Within rev-vdW-DF2, Ge₄SeSnTe₄ [R3m, rhombohedral] (-1.2% biaxial strain in the (0001) plane) is found to have a theoretical band gap of 0.35 eV. Within PET-OMAD-S (machine-learned potential), ZnSiN₂ (zinc silicon nitride) [P3m1, trigonal] (+2.4% biaxial strain in the (0001) plane) (remark: without LO-TO splitting) is found to have a highest zone-center phonon frequency of 997 cm⁻¹. MnPbSTe [R3m, rhombohedral] was studied in MACE-MPA-0 (machine-learned potential) (remark: not the ground state; doubtful: it relaxed to a cell whose proportions differ from the given one's by over 8%), where its shear modulus (Hill average) equals 15.05 GPa, its Young's modulus (Hill average) equals 40.82 GPa, its elastic constant C11 equals 64.33 GPa, its elastic constant C12 equals 25.42 GPa, its elastic constant C13 equals 50.76 GPa and its elastic constant C33 equals 78.41 GPa. Within PBE, CoGeNiSi [P2₁, monoclinic] (+1% biaxial strain in the (001) plane) is found to have a volume of 12.1 Å³ per atom. Within PBE, Cd₂GeN₄Si [Pc, monoclinic] is found to have a mean electron effective mass of 0.20 electron masses. gamma-trigermanium tetranitride was studied in HSE06, where its theoretical band gap equals 3.19 eV. Within PBE, InN₄Sc₂Y [I4/mmm, tetragonal] is found to have a lowest optical phonon at the zone centre (negative if imaginary) of 47.84 cm⁻¹. Co₁₀Fe₃Pt [P3m1, trigonal] was studied in PBEsol, where its lattice constant a equals 2.509 Å, its lattice constant c equals 28.34 Å, its density equals 10.24 g/cm³, its mean distance to the nearest neighbour equals 2.447 Å, its shortest distance from Co to its first shell of neighbours equals 2.409 Å and its longest distance from Co to its first shell of neighbours equals 2.666 Å. CuIn₂LiSe₄ [I4̄, tetragonal] (-3.6% biaxial strain in the (001) plane, other dimensions held) was studied in HSE06, where its theoretical band gap equals 1.51 eV. Experiment gives unstrained CuIn2LiSe4 (alloy, I-42d) a band gap of 1.5 eV. Cr2As [P4/nmm] was studied in PBEsol (remark: doubtful), where its density of states within about 0.4 eV of the Fermi level equals 0.867 states/eV per atom and its largest spin moment on one atom equals 1.624 μB. Experiment gives it an ordered moment of 1.34 μB (Cu2Sb type, for Cr, site M(II)). Al₃AsPSb [P3m1, trigonal] was studied in LDA, where its lowest optical phonon at the zone centre (negative if imaginary) equals 55.62 cm⁻¹. S₈Sn₂TiZr [C2/m, monoclinic] (-2.4% biaxial strain in the (001) plane) was studied in r2SCAN, where its volume equals 22.1 Å³ per atom.